[r²SCAN] Co4Si [I4/m], -0.5% uniaxial strain along [001]: volume = 11 Å³/atom
[HSE06] HfTa₂N [P4/nmm], at a pressure of 6 GPa: volume = 15 Å³/atom
[PET-MAD-S 1.6 (machine-learned potential)] Ca2LaAgF8 [I4/mmm]: volume = 15 Å³/atom
[LDA] SbTeS [P-1]: volume = 27 Å³/atom
[SCAN] SrAu₂Ga [R-3m]: volume = 23 Å³/atom
[PET-MAD-S 1.6 (machine-learned potential)] GeSi₇ [I-42m], (001) in-plane biaxial strain of +3%: volume = 21 Å³/atom
[GGA-PBEsol] NaTaN₂ [R-3m]: volume = 12 Å³/atom
[PET-OMat-S (machine-learned potential)] L12 Pt3Fe [Pm-3m]: volume = 15 Å³/atom [measured: volume = 14.42 Å³/atom (diffraction)]
[r²SCAN] MgZnO₂ [R3m], at a pressure of 4 GPa: volume = 11 Å³/atom
[vdW-DF2] KNaLi₂Be₄P₄ [C2/m]: volume = 17 Å³/atom
[r²SCAN] B₂AsP [Pmc2₁]: volume = 13 Å³/atom
[revTPSS] orthorhombic OsB₂, at a pressure of 3 GPa: volume = 9 Å³/atom [measured: OsB2 (Pmmn) at ambient pressure: volume = 9.14 Å³/atom (diffraction)]
[r2SCAN+D3(BJ)] CaBiAsO6 [P312]: volume = 13 Å³/atom
[HSE06] Cs₂AgNbSe₄ [Fddd]: volume = 37 Å³/atom [measured: volume = 34.89 Å³/atom (diffraction)]
[LAK] Mg₂SnSiAs₄ [I-4]: volume = 26 Å³/atom
[r²SCAN] Sr₃NiO₄ [R-3c]: volume = 15 Å³/atom
[GGA-PBEsol] RbCdAsBr₃Cl₃ [P1]: volume = 33 Å³/atom
[r²SCAN] SrCaMnSeO6 [I-4] (remark: not the ground state): volume = 11 Å³/atom
[r2SCAN+rVV10] WSTe [P-3m1], (0001) in-plane biaxial strain of +2.4%: volume = 23 Å³/atom
[MACE-MPA-0 (machine-learned potential)] Hf3TaTi6Ir2 [R3m]: volume = 18 Å³/atom
[OFR2] LaYGaZn [F-43m]: volume = 24 Å³/atom
[GGA-PBEsol] K₆S₂Se [I4/mmm]: volume = 34 Å³/atom
[r²SCAN] NiGa₂Se₄ [P-42m]: volume = 24 Å³/atom
[r2SCAN+rVV10] Mo₂O₂Br₇Cl [P1]: volume = 26 Å³/atom
[PET-OMat-S+D3(BJ) (machine-learned potential)] IO₂F [Cc], (010) in-plane biaxial strain of +2%: volume = 17 Å³/atom
[GGA-PBEsol] TiRu₇ [Fm-3m]: volume = 14 Å³/atom
[HSE06] Bi2O2Te [I4/mmm], +2% uniaxial strain along [001]: volume = 20 Å³/atom
[GGA-PBEsol] Ag₂In₂SeTe₃ [C2]: volume = 31 Å³/atom
[GFN1-xTB (tight binding)] Cu₈Ag [I4/mmm]: volume = 14 Å³/atom
[AM05] MgLa2YN [P4/mmm]: volume = 25 Å³/atom
[MACE-MPA-0 (machine-learned potential)] FeCo₅Ge₂ [I4/mmm]: volume = 12 Å³/atom
[SCAN+rVV10] ZrSn₃S₄Se₄ [P3m1]: volume = 25 Å³/atom